Task: estimate the DFT-PBEsol result for YSc2InN4 [I-4m2] (+1.5% biaxial strain in the (001) plane).
Answer: cell volume per atom 12.6 A^3/atom

Task: estimate the LAK result for Ni.
Answer: cell volume per atom 11.2 A^3/atom
In experiments on it, the volume is 10.94 Å³/atom (diffraction).

Task: estimate the PET-MAD-S 1.6+D3(BJ) (machine-learned potential) result for Rb2BrI [No. 123].
Answer: cell volume per atom 38.1 A^3/atom

Task: estimate the rigid-ion Morse (force field) result for Mg3Zn5O8 [No. 156] (P3m1 ordering, 12% unlike pairs).
Answer: cell volume per atom 11.8 A^3/atom

Q: What does DFT-PBE give for AuCu2Sn [No. 38]?
A: The cell volume per atom is 16.6 A^3/atom.

Task: estimate the r2SCAN+rVV10 result for CrSe2 [No. 227].
Answer: cell volume per atom 20.8 A^3/atom

Q: What does MACE-MPA-0 (machine-learned potential) give for SnGe2O6 [No. 21]?
A: The cell volume per atom is 18.7 A^3/atom.

Task: estimate the DFT-PBEsol result for Al3NPAs [P3m1].
Answer: cell volume per atom 17.6 A^3/atom

Q: What does DFT-PBE give for CsGaOS [No. 25]?
A: The cell volume per atom is 24.0 A^3/atom.

Task: estimate the DFT-r2SCAN result for MgO.
Answer: cell volume per atom 9.2 A^3/atom
Experiment gives it a volume of 9.35 Å³/atom (300 K, diffraction).

Q: What does MACE-MPA-0 (machine-learned potential) give for MnFePtNi [P4mm]?
A: The cell volume per atom is 13.3 A^3/atom.

Q: What does MACE-MPA-0+D3(BJ) (machine-learned potential) give for orthorhombic LaScO3 [No. 62]?
A: The cell volume per atom is 13.3 A^3/atom.
In the lab, LaScO3 (Pnma) shows a volume of 13.31 Å³/atom (diffraction).

Task: estimate the vdW-DF-cx result for TiGeO4 [No. 65].
Answer: cell volume per atom 10.1 A^3/atom

Task: estimate the PET-OMat-S (machine-learned potential) result for Mg4S2SeTe [Cmmm].
Answer: cell volume per atom 20.9 A^3/atom

Q: What does PBE+U give for Li2CoMnO4 [No. 13]?
A: The cell volume per atom is 9.1 A^3/atom.

Task: estimate the DFT-PBE result for AlN (under uniaxial strain of +2% in the [0001] direction).
Answer: cell volume per atom 10.8 A^3/atom
In experiments on unstrained AlN (P63mc), the volume is 10.43 Å³/atom (diffraction).

Q: What does MACE-MPA-0 (machine-learned potential) give for wurtzite GaAs?
A: The cell volume per atom is 23.7 A^3/atom.
As measured, GaAs (F-43m) has a volume of 22.59 Å³/atom (diffraction).

Q: What does MACE-MPA-0 (machine-learned potential) give for CuBi [No. 225]?
A: The cell volume per atom is 22.5 A^3/atom.

Task: estimate the DFT-r2SCAN result for K3Rb3Bi2 [No. 187].
Answer: cell volume per atom 48.7 A^3/atom

Q: What does SevenNet-l3i5 (machine-learned potential) give for Mg2Ni3Ga [No. 166] (under uniaxial strain of +4.5% in the [1-100] direction)?
A: The cell volume per atom is 14.2 A^3/atom.

Q: What does DFT-PBEsol give for TaCrAl10 [No. 149]?
A: The cell volume per atom is 15.3 A^3/atom.

Q: What does SevenNet-0 (machine-learned potential) give for PbGeSi2O8 [No. 12]?
A: The cell volume per atom is 9.9 A^3/atom.

Task: estimate the DFT (LDA) result for B1 BaSe.
Answer: cell volume per atom 34.3 A^3/atom
Experimentally, it has a volume of 35.94 Å³/atom (diffraction).

Q: What does DFT-PBEsol give for tetragonal GeO2 (under 9 GPa)?
A: The cell volume per atom is 9.1 A^3/atom.
In the lab, GeO2 (P42/mnm) at ambient pressure shows a volume of 9.26 Å³/atom (diffraction).

Task: estimate the rigid-ion Morse (force field) result for ZnSn2O5 [No. 63].
Answer: cell volume per atom 12.9 A^3/atom

Task: estimate the PET-MAD-S 1.6 (machine-learned potential) result for Pb3ZrTi2O9 [No. 8] (+1% (001) biaxial strain).
Answer: cell volume per atom 13.6 A^3/atom

Task: estimate the MACE-MPA-0 (machine-learned potential) result for La2Ag4MgCd [P4/mmm].
Answer: cell volume per atom 24.3 A^3/atom

Q: What does r2SCAN+rVV10 give for MgSn2ZnO4 [No. 44] (under 3 GPa)?
A: The cell volume per atom is 15.2 A^3/atom.

Task: estimate the GFN1-xTB (tight binding) result for wurtzite BAs [No. 186] (+1.2% (0001) biaxial strain).
Answer: cell volume per atom 13.4 A^3/atom
In experiments on unstrained BAs (F-43m), the volume is 13.63 Å³/atom (diffraction).

Task: estimate the DFT-r2SCAN result for TiTaCN [P4/mmm].
Answer: cell volume per atom 10.4 A^3/atom

Q: What does DFT-PBEsol give for Ba2CaWO6 [No. 87] (-1.5% (110) biaxial strain)?
A: The cell volume per atom is 14.4 A^3/atom.
When unstrained Ba2CaWO6 (I4/m) is measured, the volume is 14.81 Å³/atom (diffraction).

Task: estimate the DFT (LDA) result for VSi [No. 65].
Answer: cell volume per atom 12.4 A^3/atom